First-principles data

InFeO3 (space group Cmcm) by PBE+U => energy of formation -1.84 eV per atom
AuGaPAs (space group R3m) by PET-MAD-S 1.6 (machine-learned potential) => volume 22.0 Å³ per atom
rhombohedral Zn₂SeTe (space group R3m), (0001) plane strained biaxially by +1.2% by PET-MAD-S 1.6 (machine-learned potential) => energy relative to the unstrained cell 2.623 meV/atom, mean in-plane stress, positive in tension 1.312 GPa
trigonal B₃N₂As (space group P3m1) by PBEsol => density of states within about 0.2 eV of the Fermi level 0.104 states/eV per atom
rhombohedral InBNP (space group R3m) by PBEsol (remark: without LO-TO splitting) => top optical phonon 953 cm⁻¹
tetragonal Ba₈Sb₄OH₂ (space group I4/mmm), +2.4% (001) biaxial strain, out-of-plane dimension fixed by PBEsol => hole mass (harmonic mean over directions) 0.306 m_e, energy relative to the unstrained cell 9.960 meV/atom, mean in-plane stress, positive in tension 1.895 GPa
B2 nickel monoaluminide, using the IrAl cell parameters by PBEsol => mean distance to the nearest neighbour 2.590 Å, mean distance from the Ni site to its 8 nearest neighbours 2.590 Å
rhombohedral Cs₄Mn₃ZnF₁₂ (space group R-3m) by PBE+U => volume 17.9 Å³ per atom
TaVO5 (space group I4mm) by PBEsol => volume 16.8 Å³ per atom [expt.: TaVO5 (Pnma): volume 16.19 Å³/atom (diffraction)]
zinc-blende InP (space group F-43m), -1.5% uniaxial strain along [110] by GFN1-xTB (tight binding) => lowest optical phonon at the zone centre (negative if imaginary) 334.2 cm⁻¹
vacancy-ordered double perovskite cesium hexachloropalladate (space group Fm-3m), using the Cs₂PdBr₆ cell parameters by r2SCAN (remark: without LO-TO splitting) => top optical phonon 325 cm⁻¹ [expt.: unstrained Cs2PdCl6 (Fm-3m): highest zone-centre phonon 338 cm⁻¹ (powder, far-infrared ATR peak)]
orthorhombic HfMoWTiO₈ (space group Pmmm), (100) plane strained biaxially by -1% by PBE => volume 11.6 Å³ per atom
cubic Sn₃Sb₂ (space group Pn-3m), (001) plane strained biaxially by -1% by PBE => energy relative to the unstrained cell 0.260 meV/atom, mean in-plane stress, positive in tension -0.144 GPa
orthorhombic V₂ZrSnH₂ (space group Pmm2) by PBEsol => density 7.238 g/cm³, mean distance to the nearest neighbour 2.028 Å, lattice constant a 3.960 Å, lattice constant b 4.458 Å, lattice constant c 4.079 Å, mean distance from the Zr site to its 12 nearest neighbours 2.809 Å
monoclinic CoPt₂NiSi₄ (space group Pm) by PBEsol => energy of formation -0.70 eV per atom
orthorhombic K₂NiP₂O₇ (space group P2₁2₁2) by PBE+U => calculated gap between filled and empty bands at the mesh's k-points, which can be wider than the band gap (0 if under 0.1 eV) 3.96 eV